DFT results

rock-salt BiEr | the RPA on formation and cohesion (on r2SCAN's orbitals) | formation energy from exact exchange plus RPA correlation (EXX+RPA): -1.03 eV per atom [expt.: formation enthalpy -180 kJ/mol (give or take 0.052, at 300 K, by direct isoperibolic calorimetry)]
Hf2TaSi2 (space group P4/mbm), (001) surface, slab: large | BEEF-vdW, on RPBE's structures | H adsorption energy (BEEF-vdW): -1.02 eV